Computed values

| crystal | space group | case | measured | theory | remark | result |
|---|---|---|---|---|---|---|
| tetragonal silicon(IV) sulfide | - | +1.5% biaxial strain parallel to (001) | - | DFT-LDA | - | perpendicular strain ε⊥ along the (001) normal -1.775 % |
| Ge₃SeTe₂ | C2/m | 3 GPa | - | r2SCAN meta-GGA | - | average volume per atom 23.9 Å³/atom |
| MoCo | P4/mmm | - | - | DFT (PBE) | - | density 9.617 g cm⁻³; average nearest-neighbor distance ⟨dNN⟩ 2.540 Å; a-axis lattice constant 2.645 Å; lattice parameter c 11.47 Å; Co-site bond distance averaged over the first neighbor shell 2.588 Å |
| Ba2RuMnBi4 | I-4m2 | +1% biaxial strain in the (001) plane | - | DFT (PBE) | doubtful | a-axis lattice constant 4.650 Å; lattice parameter c 23.28 Å; density 8.355 g cm⁻³; average nearest-neighbor distance ⟨dNN⟩ 3.077 Å; shortest Bi–X distance (X in the first shell) 2.695 Å; longest Bi bond length in the first coordination shell 3.288 Å |
| CoGe₄Ni₇Si₄ | Pm | +2% biaxial strain parallel to (010) | - | r2SCAN meta-GGA | - | DOS near EF (about ±0.4 eV) 0.294 states/eV per atom; elastic strain energy 2.236 meV atom⁻¹; average in-plane normal stress (+ tensile, − compressive) 1.583 GPa |
| 1T-Li₂MnO₂ | - | uniaxial strain ε = +1.5% along [0001] | - | PBEsol+U | - | net magnetization 1.00 μB per atom |
| Al₂AsInSb₂ | P3m1 | - | - | PET-OMat-S (machine-learned potential) | - | C44 23.52 GPa |
| AlInMgO₄ | Imma | -2.25% biaxial strain parallel to (001) | - | MACE-MPA-0 (machine-learned potential) | - | average volume per atom 11.2 Å³/atom |
| CdCoO₂ | R3m | - | - | DFT (PBEsol) | not the ground state; doubtful | DOS near EF (about ±0.2 eV) 0.639 states/eV per atom; spin polarisation of the electronic states near the Fermi level -92.31 % |
| copper thiogallate | P3m1 | - | CuGaS2 (chalcopyrite, I-42d): bulk modulus = 94 GPa | MACE-MPA-0 (machine-learned potential) | - | bulk modulus 67 GPa |
| L12 MnPt3 | Pm-3m | at 3 GPa | MnPt3 (Pm-3m) at ambient pressure: saturation moment per atom = 1.01 μB | DFT (PBE) | - | net magnetization 1.07 μB per atom |
| BaBi₂HfO₆ | R32 | - | - | MACE-MPA-0 (machine-learned potential) | without LO-TO splitting | highest Γ-point phonon frequency 644 cm⁻¹ |
| MoO₆W | P4mm | -1% biaxial strain parallel to (001) | - | DFT (PBE) | doubtful | perpendicular strain ε⊥ along the (001) normal 1.510 % |
| O₄SiSn | C2 | -1.5% biaxial strain parallel to (100) | - | DFT (PBE) | - | electron effective mass m* 0.63 m0 |
| Li2ZrTeO6 | R3 | +1.6% biaxial strain in the (0001) plane | - | DFT (PBE) | - | perpendicular strain ε⊥ along the (0001) normal -1.162 % |
| Ge3Si2C | P3m1 | -1% biaxial strain in the (0001) plane | - | GFN1-xTB (tight binding) | - | average volume per atom 19.6 Å³/atom |
| Hf₃O₈Zr | C222 | - | - | DFT (PBEsol) | - | density 7.447 g cm⁻³; average nearest-neighbor distance ⟨dNN⟩ 2.061 Å; a-axis lattice constant 5.652 Å; unit-cell parameter b 10.54 Å; lattice parameter c 5.652 Å; mean bond length between the Hf site and its 6 nearest neighbours 2.083 Å |
| gamma-Si3N4 | Fd-3m | - | band gap = 4.8 eV (c (cubic)) | HSE06@PBE | - | calculated band gap Eg 4.74 eV |
| I₅Pb₂Rb | I4/mcm | +1.5% biaxial strain parallel to (110) | - | PET-MAD-S 1.6 (machine-learned potential) | - | average volume per atom 41.6 Å³/atom |
| Al₂AsSb | R3m | -2.4% biaxial strain parallel to (0001) | - | DFT (PBE) | - | average volume per atom 25.9 Å³/atom |
| S₄SnZr | P-4m2 | 4 GPa | - | DFT (PBEsol) | - | average volume per atom 20.1 Å³/atom |
| HfMo₂Se₅Te | - | 2D sheet | - | PW91 | - | DOS near EF (about ±0.2 eV) 0.250 states/eV per atom |
| Cd₄S₃Te₅Zn₄ | P3m1 | - | - | MACE-MPA-0 (machine-learned potential) | - | VRH shear modulus G 13.04 GPa; VRH-averaged elastic modulus E 35.42 GPa; C11 55.76 GPa; C12 36.21 GPa; C13 27.24 GPa; C33 82.37 GPa |
| Cd₃Hg₃Mg₂S₈ | P222 | with the lattice vectors of Mg₂Cd₃Hg₃Se₈ | - | DFT (PBE) | - | mh* (harmonic average over directions) 0.247 m0 |